* YAuSn [P63mc], (10-10) surface, 4.1 Å film: r2SCAN calculated energy gap 0.00 eV
* HfO2 [P42/nmc]: rSCAN calculated energy gap 5.16 eV [measured: HfO2 (phase not stated): band gap = 5.8 eV (approximate)]
* rhombohedral ordered Cd₀.₅Zn₀.₅S₀.₅Se₀.₅ [R3m, #160]: PBE calculated energy gap 0.56 eV [measured: Cd0.5Zn0.5S0.5Se0.5 (wurtzite, P63mc): band gap = 2.45 eV (film, 300 K, optical transmission)]
* (112̄0) rhombohedral ordered Zn₀.₅Hg₀.₅Te surface [R3m, #160], t_film = 6.8 Å: r²SCAN+rVV10 calculated energy gap 1.30 eV
* rhombohedral AgInSTe [R3m, #160]: PBE+D3(BJ) calculated energy gap 0.00 eV
* trigonal titania [P3₁21, #152]: r2SCAN calculated energy gap 3.90 eV [measured: TiO2 (anatase, I41/amd): band gap = 3.2 eV (bulk value)]
* Al2MnCu [P4/mmm], (110) surface, 4.0 Å film: optB88-vdW calculated energy gap 0.00 eV
* (112̄0) rhombohedral ordered ZnS₀.₅Se₀.₅ surface [R3m, #160], t_film = 3.9 Å: HSE06@PBE calculated energy gap 3.71 eV